DFT results

* BiSbI$_{6}$, two-dimensional crystal: DFT (r2SCAN) (remark: without LO-TO splitting) top optical phonon 164 cm-1
* tetragonal ZrNbSr$_{2}$O$_{6}$ in P4/mmm: DFT (r2SCAN) (remark: doubtful: it includes the strain energy of another functional's geometry) energy of formation -3.29 eV/atom
* tetragonal SnZrHf$_{2}$Se$_{8}$ in I$\bar{4}$2m: HSE06@PBE computed smallest direct gap 1.690 eV
* trigonal B$_{2}$NP in P3m1: GFN1-xTB (tight binding) computed smallest direct gap 1.177 eV
* trigonal Co$_{7}$Ir$_{3}$ in P3m1, ε$_{biax}$ = +1% in the (0001) plane: DFT-PBEsol net moment 1.14 μB/atom
* orthorhombic ordered Zr$_{0.25}$Ti$_{0.75}$Si$_{2}$ in C222: DFT-PBE density of states within about 0.4 eV of the Fermi level 0.342 states/eV per atom
* tetragonal AuNaCs$_{2}$Cl$_{6}$ in I4/mmm, ε$_{biax}$ = +2.4% in the (110) plane: DFT-PBE mean electron mass 2.04 m_e
* hexagonal ordered LaI$_{1.5}$Br$_{1.5}$ in P$\bar{6}$: DFT-PBEsol elastic constant C13 26.52 GPa, elastic constant C33 51.05 GPa, elastic constant C44 23.06 GPa
* KLaRu2O6 in P4/mmm, +6.75% shear strain between [100] and [001]: SCAN density of states within about 0.2 eV of the Fermi level 0.712 states/eV per atom
* cubic InSc$_{3}$B in Pm$\bar{3}$m, at the lattice parameters of Sc$_{3}$InN: DFT-PBEsol density of states within about 0.2 eV of the Fermi level 0.930 states/eV per atom, shear modulus (Hill average) 69.38 GPa, Young's modulus (Hill average) 177.4 GPa, elastic constant C11 226.6 GPa, elastic constant C12 87.06 GPa, elastic constant C44 69.14 GPa
* C2GeSi5 in Cmm2: DFT-PBEsol density of states within about 0.2 eV of the Fermi level 0.085 states/eV per atom
* CdZn2S2Te in Imm2, on the lattice of MgZn2S2Te: DFT-PBE (remark: doubtful) mean electronic relative permittivity 7.366, long-wavelength refractive index (mean over directions) 2.714
* hcp Li in P6$_{3}$/mmc, [11$\bar{2}$0]–[1$\bar{1}$00] shear strain: +1.8%: PET-OMat-S (machine-learned potential) (remark: without LO-TO splitting) top optical phonon 319 cm-1
* monoclinic Mo$_{2}$WNbS$_{8}$ in Cm, pressurized to 1.5 GPa: DFT (LDA) (remark: doubtful) density of states within about 0.4 eV of the Fermi level 0.239 states/eV per atom
* CuSnO2 in P4mm: r²SCAN+rVV10 (remark: without LO-TO splitting) top optical phonon 576 cm-1
* hexagonal Al$_{2}$GaInN$_{4}$ in P$\bar{6}$m2, pressurized to 6 GPa: DFT (r2SCAN) mean electron mass 0.21 m_e
* tetragonal SnHf$_{3}$O$_{8}$ in P$\bar{4}$m2: DFT-PBEsol volume 11.0 Å³/atom
* BN, two-dimensional crystal: hybrid DFT (HSE06) computed smallest direct gap 6.119 eV
* hexagonal LiY$_{6}$Sc in P$\bar{6}$m2: DFT-PBE bulk modulus 38 GPa
* rhombohedral Ga$_{2}$O$_{3}$ in R$\bar{3}$, -2.4% uniaxial strain parallel to [0001]: SevenNet-0 (machine-learned potential) energy relative to the unstrained cell 3.902 meV/atom, uniaxial stress, positive in tension -4.955 GPa
* tetragonal ZrNbO$_{4}$ in P4/nbm: WC (remark: doubtful) density of states within about 0.4 eV of the Fermi level 0.588 states/eV per atom
* rhombohedral ScKPBr in R3m: DFT-PBE volume 27.2 Å³/atom
* rhombohedral ordered Na$_{0.6}$Li$_{0.4}$F in R$\bar{3}$m: DFT-PBE computed band gap 6.95 eV
* M'-TaYO$_{4}$ in P2/c: DFT-PBEsol volume 12.1 Å³/atom; vs experimental value: volume 12.25 Å³/atom (diffraction)